DFT results

1. CaNbS3 (space group Pm-3m): rMS-RPBEl volume per atom 22.5 Å^3/atom
2. BaMgLaTaO6 (space group F-43m): MACE-MPA-0 (machine-learned potential) volume per atom 13.4 Å^3/atom
3. Au4Ni3 (space group Cm): PET-OMat-S (machine-learned potential) volume per atom 14.9 Å^3/atom
4. cubic Cd1 Pd2 Zn1 (space group Fm-3m): HSE06 hybrid DFT volume per atom 15.8 Å^3/atom
5. tetragonal Al1 Rh4 Sc2 Tl1 (space group P4/mmm): MACE-MPA-0 (machine-learned potential) volume per atom 16.1 Å^3/atom
6. orthorhombic Ru1 Sb1 (space group Pnma), +0.8% biaxial strain parallel to (010): DFT (PBEsol) volume per atom 18.2 Å^3/atom; vs measured: unstrained Ru1 Sb1 (Pnma): volume 18.15 Å³/atom (diffraction)
7. trigonal O1 Ti6 (space group P-31c): GFN1-xTB (tight binding) volume per atom 15.8 Å^3/atom; vs measured: volume 15.49 Å³/atom (diffraction)
8. CdSnZn2Te4 (space group C2/m): MACE-MPA-0 (machine-learned potential) volume per atom 27.1 Å^3/atom
9. trigonal Al2 Cu1 Ni3 (space group P3m1): DFT (PBEsol) volume per atom 11.8 Å^3/atom
10. orthorhombic As1 In4 Sb3 (space group I222): DFT (PBEsol) volume per atom 25.6 Å^3/atom
11. tetragonal Si2 Ta2 V1 (space group P4/mbm): DFT (PBEsol) volume per atom 14.7 Å^3/atom
12. triclinic C2 In12 N1 P3 (space group P1), -1.2% biaxial strain parallel to (001): HSE06 hybrid DFT volume per atom 20.3 Å^3/atom
13. cubic caesium nickel fluoride (CsNiF3) (space group Pm-3m): HSE06 hybrid DFT (remark: not the ground state) volume per atom 14.9 Å^3/atom; vs measured: CsNiF3 (P63/mmc): volume 17.60 Å³/atom (diffraction)
14. orthorhombic Mg1 Na4 Se8 Si2 Zn1 (space group Amm2), at a pressure of 2 GPa: r2SCAN meta-GGA volume per atom 25.4 Å^3/atom
15. HfNiGa (space group P-62m), -1.5% biaxial strain in the (0001) plane: PET-OMat-S (machine-learned potential) volume per atom 15.4 Å^3/atom
16. rhombohedral caesium lead bromide (CsPbBr3) (space group R-3c): r2SCAN meta-GGA volume per atom 41.0 Å^3/atom; vs measured: CsPbBr3 (Pnma): volume 39.83 Å³/atom (diffraction)
17. tetragonal Ag2 In2 Y1 (space group I4/mmm): revTPSS volume per atom 22.5 Å^3/atom
18. orthorhombic Al1 Ga2 In1 Sb4 (space group Fmm2): r2SCAN meta-GGA volume per atom 30.5 Å^3/atom
19. trigonal C4 Mo1 Si2 Ta1 (space group P3m1): DFT (PBEsol) volume per atom 11.8 Å^3/atom
20. orthorhombic Al1 Cu1 Ta1 (space group Imma): HISS volume per atom 14.4 Å^3/atom
21. K2MnCl4Br2 (space group I4/mmm), -1.2% uniaxial strain along [001]: MACE-MPA-0 (machine-learned potential) volume per atom 29.0 Å^3/atom
22. Zr2InN MAX phase: r2SCAN+SOC volume per atom 17.5 Å^3/atom
23. 6H-zinc monosulfide, +1% biaxial strain parallel to (10-10): HSE06 hybrid DFT volume per atom 20.2 Å^3/atom; vs measured: unstrained ZnS (16-layer polytype, P63mc): volume 19.78 Å³/atom (diffraction)
24. monoclinic Pd5 Pt2 (space group C2/m): r2SCAN meta-GGA volume per atom 15.0 Å^3/atom
25. HfZrVS6 (space group Cm), no spin: r2SCAN+D3(BJ) volume per atom 20.7 Å^3/atom
26. tetragonal Cr1 N3 Nb1 Ti1 (space group I4mm): SevenNet-0 (machine-learned potential) (remark: not the ground state) volume per atom 9.9 Å^3/atom
27. tetragonal B1 Ni4 Si1 (space group P4/mmm): HSE06 hybrid DFT volume per atom 10.6 Å^3/atom
28. L12 PtNi3: DFT-LDA volume per atom 11.3 Å^3/atom
29. monoclinic Nb1 S1 Te1 (space group Cm): rVV10 volume per atom 24.4 Å^3/atom
30. triclinic C5H5NTe3 (space group P-1): rVV10 volume per atom 15.1 Å^3/atom
31. orthorhombic Ce2 Cl5 N2 (space group Cmmm), at a pressure of 3 GPa: r2SCAN meta-GGA volume per atom 24.6 Å^3/atom
32. Ti2Nb2C3 (space group C2/m): r2SCAN meta-GGA volume per atom 12.1 Å^3/atom